DFT results

According to r2SCAN+rVV10, the (11-20) surface of SrInIO6 in P312 has an ionization potential (semilocal DFT) of 7.87 eV and a CBM depth below vacuum (semi-local functional) of 4.74 eV.
According to r2SCAN+rVV10, AlAs2Sc (102) in I-42d, #122 has an ionization potential (semilocal DFT) of 5.51 eV and a CBM depth below vacuum (semi-local functional) of 3.99 eV.
According to r2SCAN+rVV10, Al3As3Be2I4 (010) in C222_1, #20 has an ionization potential (semilocal DFT) of 5.27 eV and a CBM depth below vacuum (semi-local functional) of 3.08 eV.
At the r2SCAN level, ClInO (001) in P4/nmm, #129 shows an ionization potential (semilocal DFT) of 8.47 eV and a CBM depth below vacuum (semi-local functional) of 6.40 eV.
At the r2SCAN+rVV10 level, the (001) surface of SnS2 in P42/nmc shows an ionization potential (semilocal DFT) of 6.36 eV and a CBM depth below vacuum (semi-local functional) of 4.93 eV. Experiment gives SnS2 (2H polytype, hexagonal layered, P-3m1) an ionisation energy of 6.44 eV (single crystal, (001) face, 300 K, XPS valence band and secondary electron cut-off) and an electron affinity of 4.16 eV (single crystal, (001) face, 300 K, IPES and XPS secondary electron cut-off).
According to r2SCAN+rVV10, the (010) surface of GaTeI in Pnnm has an ionization potential (semilocal DFT) of 6.00 eV and a CBM depth below vacuum (semi-local functional) of 4.13 eV.
According to r2SCAN+rVV10, O3SnSr (101) in Imma, #74 (against: InP) has an ionization potential (semilocal DFT) of 5.29 eV and a CBM depth below vacuum (semi-local functional) of 2.65 eV. In experiments on O3SnSr (Pnma), the ionisation energy is 7.923 eV (film, 11 nm, in situ UPS).
According to r2SCAN+rVV10, the (100) surface of NbICl in F-43m has an ionization potential (semilocal DFT) of 4.38 eV and a CBM depth below vacuum (semi-local functional) of 2.80 eV.
According to r2SCAN+rVV10, BiF8In (10-10) in P6_222, #180 has an ionization potential (semilocal DFT) of 8.43 eV and a CBM depth below vacuum (semi-local functional) of 5.97 eV.
At the r2SCAN+rVV10 level, the (001) surface of ZnNiSb2F16 in P-1 shows an ionization potential (semilocal DFT) of 11.13 eV and a CBM depth below vacuum (semi-local functional) of 9.45 eV.
According to r2SCAN+rVV10, S4Tl2Zn3 (001) in P-4m2, #115 (against: water) has an ionization potential (semilocal DFT) of 4.10 eV and a CBM depth below vacuum (semi-local functional) of 2.92 eV.
According to r2SCAN+rVV10, Cd3Cl16HgLi8 (001) in Pm, #6 has an ionization potential (semilocal DFT) of 8.41 eV and a CBM depth below vacuum (semi-local functional) of 5.51 eV.